Calculations on monoclinic K₃Tl₃H₄F₂ [C2] (on the lattice of Cs3K3H4F2) with BEEF-vdW yield an electron effective mass of 0.67 electron masses. Calculations on InAl5PAs5 [P3m1] with r2SCAN meta-GGA yield an electron effective mass of 0.43 electron masses. With v2-sregTM, we obtain for CO2 [Pa-3] (at 0.5 GPa) an electron effective mass of 0.71 electron masses. Calculations on triclinic C₁₀H₃Br₂Cl₂IN₂ [P1] with PBEsol+D3(BJ) (remark: doubtful) yield an electron effective mass of 5.70 electron masses. Calculations on Li3PSe4 [Pmn21] (-0.8% biaxial strain in the (010) plane) with HISS (remark: doubtful) yield an electron effective mass of 0.61 electron masses. With r2SCAN meta-GGA, we obtain for tetragonal SrCuSeF [P4/nmm] (-1.5% biaxial strain in the (001) plane) an electron effective mass of 0.28 electron masses. Calculations on orthorhombic KAsHf₂O₆ [Amm2] with GGA-PBEsol yield an electron effective mass of 1.15 electron masses. With GGA-PBEsol, we obtain for monoclinic CaIn₂SiO₆ [Cc] (at 8 GPa) an electron effective mass of 0.35 electron masses. With r2SCAN+D3(BJ), we obtain for rhombohedral C₄Cl₃CoO₄Si [R3] an electron effective mass of 6.61 electron masses. Calculations on rhombohedral CsLuCl₂Br₂ [R3m] (at 1 GPa) with AM05 (remark: doubtful) yield an electron effective mass of 1.55 electron masses. With r2SCAN meta-GGA, we obtain for PbZn3SSe3 [P3m1] an electron effective mass of 0.84 electron masses. With GGA-PBEsol, we obtain for monoclinic AgGaOS [P2₁/c] an electron effective mass of 0.29 electron masses. Calculations on C14H14N4O4 [P-1] (+3% biaxial strain in the (100) plane) with rVV10 (remark: doubtful) yield an electron effective mass of 5.35 electron masses. Calculations on monoclinic C₆H₅NO₃ [P2₁/m] (at 4 GPa) with r2SCAN+D3(BJ) yield an electron effective mass of 1.43 electron masses. Calculations on C6H10N2O4 [Ibam] with r2SCAN+D3(BJ) yield an electron effective mass of 4.93 electron masses. With rVV10, we obtain for 1T-platinum disulphide (+2.25% shear strain between [11-20] and [0001]) (remark: doubtful) an electron effective mass of 0.26 electron masses. With vdW-DF-C09, we obtain for rhombohedral GeBi₂Te₄ [R3̄m] (+2% biaxial strain in the (10-10) plane) an electron effective mass of 0.12 electron masses. With HSE06 hybrid DFT, we obtain for NaAlGeSe4 [I-4] an electron effective mass of 0.67 electron masses. With DFT-LDA, we obtain for trigonal GaBN₂ [P3m1] (-1% biaxial strain in the (0001) plane) (remark: doubtful) an electron effective mass of 0.52 electron masses. Calculations on rhombohedral ZnO (zinc monoxide) [R3m] (-2% biaxial strain in the (10-10) plane) with GGA-PBEsol yield an electron effective mass of 0.13 electron masses. When unstrained ZnO (P63mc) is measured, the electron mass is 0.24 mₑ. With r2SCAN+D3(BJ), we obtain for V2Se5 [Pmmn] an electron effective mass of 0.94 electron masses. With r2SCAN+D3(BJ), we obtain for β-krypton(II) fluoride (remark: doubtful) an electron effective mass of 1.19 electron masses. With r2SCAN meta-GGA, we obtain for orthorhombic HMnOI [Pmc2₁] an electron effective mass of 0.34 electron masses. Calculations on ZnAlNO [Pmc21] with LAK yield an electron effective mass of 0.29 electron masses.